Within DFT-PBE, 4H-Si is found to have an effective mass of electrons of 0.31 mₑ. In the lab, Si (Fd-3m) shows an electron mass of 0.26 mₑ (a conductivity mass).

Within DFT-PBE, LaSbSc2O6 [R32] is found to have an effective mass of electrons of 0.46 mₑ.